[SevenNet-0 (machine-learned potential)] Ga₄PN₂Sb in Pm, monoclinic (remark: doubtful: it relaxed to a cell whose proportions differ from the given one's by over 8%): mean atomic volume = 18 A^3/atom
[HSE06] Heusler FeCo₂Ga, +2.4% (001) biaxial strain, out-of-plane dimension fixed: DOS within ~0.2 eV of EF = 0.563 states/eV per atom, spin polarization around the Fermi energy = -58.27 %, maximum atom-resolved spin moment = 3.303 μ_B, strain-induced change in total energy = 11.40 meV atom⁻¹, half-trace of the in-plane stress tensor (compression negative) = 5.914 GPa
[PET-OMat-S (machine-learned potential)] CdRh₂ in Fd3̄m, cubic: ΔHf = 0.1 eV per atom
[r²SCAN] PtTiCuAl₃ in Pmm2, orthorhombic: λep = 0.281, electron mean free path λ (300 K) = 7.039 nm
[HISS] TiNb₂WN₄ in Pmm2, orthorhombic: DOS within ~0.2 eV of EF = 0.089 states/eV per atom
[r²SCAN] VFeRhPt in Pmmm, orthorhombic (remark: doubtful): longest Rh bond length in the first coordination shell = 2.721 Å
[TPSS] Al₃PAs₂ in I4̄m2, tetragonal (remark: doubtful): electron band mass = 0.32 m_e
[r²SCAN] Ca2Zn2AsS2Cl in Imm2: directional harmonic mean hole mass ⟨1/mh*⟩⁻¹ = 0.791 m_e
[BEEF-vdW] Tl2HfZrS4Cl2 in Pm: electron band mass = 1.05 m_e
[r2SCAN+SOC] TaHfV₂N₄ in Pmm2, orthorhombic, keeping the TaNbV₂N₄ lattice: DOS within ~0.2 eV of EF = 0.511 states/eV per atom
[r²SCAN] K3Ta2BiO9 in P-3m1: electron band mass = 0.45 m_e
[PET-MAD-S 1.6 (machine-learned potential)] Mg₃ZnY₂Si₄ in Fmmm, orthorhombic: mean atomic volume = 19 A^3/atom
[PET-OMAD-S (machine-learned potential)] InAl₄SbAs₄ in R3m, rhombohedral, -0.5% biaxial strain parallel to (112̄0): mean atomic volume = 25 A^3/atom
[DD-r2SCANH] SrAl₂O₄ in Pnma, orthorhombic, under 10 GPa pressure: calculated minimum direct energy gap = 7.867 eV [measured: SrAl2O4 (P21) at ambient pressure: band gap 6.5 eV]
[SevenNet-0 (machine-learned potential)] SrMn₂Bi₂ in P3̄m1, trigonal (remark: not the ground state): ΔHf = 0.0 eV per atom
[HSE06] Li₂GaAlO₄ in I4̄, tetragonal (remark: without LO-TO splitting): highest-frequency Γ mode without LO–TO splitting = 743 cm^-1
[optB86b-vdW] Rh₃Ag₂Sb in P3̄m1, trigonal, +2.4% (0001) biaxial strain, out-of-plane dimension fixed: DOS within ~0.2 eV of EF = 0.973 states/eV per atom
[LDA] LiTaO₂ in P6₃/mmc, hexagonal: low-frequency dielectric constant = 14
[r2SCAN+D3(BJ)] Sc₂In₂Se₅S in Cm, monoclinic: ΔHf = -1.3 eV per atom
[PET-OMAD-S (machine-learned potential)] wurtzite GaP in P63mc, +2.4% biaxial strain in the (10-10) plane: strain-induced change in total energy = 11.43 meV atom⁻¹, half-trace of the in-plane stress tensor (compression negative) = 3.672 GPa
[HSE06] Sr₄SnP in P4/mmm, tetragonal (remark: doubtful: it includes the strain energy of another functional's geometry): ΔHf = -0.8 eV per atom
[PBEsol] Au₂Ni₃AgIn₂ in C222, orthorhombic: K0 = 153 GPa
[MACE-MPA-0 (machine-learned potential)] LaP₂O₄I in P4/mmm, tetragonal: lowest ω_opt(Γ) (< 0 if imaginary) = -472.2 cm^-1
[HISS] NiTeSe in P3m1, on the lattice of PdTeSe: DOS within ~0.2 eV of EF = 0.357 states/eV per atom, average Fermi velocity = 5.357 10⁵ m/s
[r²SCAN] Al₄BAs₃P₂ in R3m, rhombohedral: directional harmonic mean hole mass ⟨1/mh*⟩⁻¹ = 0.271 m_e
[HSE03+SOC] Li₂AgSO₄F in P4̄2m, tetragonal (remark: doubtful: the cell and its end members may not have kept one structure): ΔH_mix relative to Ag₃SO₄F (P4̄3m) and Li₃SO₄F (P4̄3m) = 52.93 meV atom⁻¹
[TASK] 3R-MoS₂ in R3m, rhombohedral, uniaxial [11̄00] strain of +2%: calculated electronic band gap = 1.1 eV
[LDA] SrMg2PAs in I4mm: electron band mass = 0.25 m_e
[WC] CrMo₃Ru₂ in R3̄m, rhombohedral (remark: doubtful: it includes the strain energy of another functional's geometry): ΔHf = 0.3 eV per atom
[evGW@r2SCAN] monoclinic VBiO₄: calculated minimum direct energy gap = 4.289 eV
[PET-OMat-S (machine-learned potential)] Zr₅In in P6̄2m, hexagonal (remark: without LO-TO splitting): highest-frequency Γ mode without LO–TO splitting = 184 cm^-1
[r²SCAN] Sr2ScO3Cl in P4/nmm, +3% uniaxial strain along [110]: unit-cell parameter a = 4.133 Å, c lattice constant = 13.99 Å, theoretical density = 4.223 g/cm3, mean distance to the closest neighbouring atom = 2.289 Å, shortest bond length from Cl to its first coordination sphere = 2.944 Å, longest Cl bond length in the first coordination shell = 3.639 Å [measured: unstrained Sr2ScO3Cl (P4/nmm): a = 4.081, c = 14.111 Å (single crystal, X-ray diffraction)]